At the DFT-LDA level, a 2D sheet of monoclinic Bi5SbTe9 [Cm] (thickness of 2 layers) shows an electron affinity of 4.68 eV.
According to DFT (PBE), a 2D sheet of TiCl3 has an electron affinity of 5.16 eV.
At the DFT (PBE) level, a (001) slab of OsSe2 (roughly 9 angstroms thick) shows an electron affinity of 4.45 eV.
At the DFT (PBEsol) level, the (11-20) facet of trigonal CdZn2Te3 [P3m1] (6.7 Å slab) shows an electron affinity of 3.65 eV.
At the r2SCAN meta-GGA level, the (100) facet of orthorhombic GeSi5 [Imm2] (slab thickness 5.8 Å, H-passivated) shows an electron affinity of 3.26 eV.
At the DFT (PBE) level, the (010) facet of demicheleite-(I) (BiSI) (6.2 Å slab) shows an electron affinity of 3.81 eV. As measured, BiSI (Pnma) has an electron affinity of 4.3 eV (film, nanostructure, UPS ionisation energy minus optical gap).
At the PBEsol+D3(BJ) level, a 2D sheet of Bi2InSbTe6 (remark: doubtful) shows an electron affinity of 4.64 eV.
At the DFT-LDA level, the (11-20) facet of trigonal Ga3PAsSb [P3m1] (6.1 Å slab) shows an electron affinity of 5.02 eV.
According to WC, the (100) facet of orthorhombic CrTaO4 [Pmn21] (9.1 Å slab) has an electron affinity of 4.61 eV.
According to r2SCAN meta-GGA, the (010) facet of monoclinic BaSeO3 [P21/m] (8.5 Å slab) has an electron affinity of 2.24 eV.
At the DFT (PBEsol) level, the (10-10) facet of wurtzite GaP [P63mc] (6.6 Å slab) shows an electron affinity of 3.90 eV. Experiment gives GaP (cubic, F-43m) an electron affinity of 3.8 eV.
According to DFT-LDA, a 2D sheet of beta-ZrNBr (thickness of 3 layers) has an electron affinity of 4.93 eV.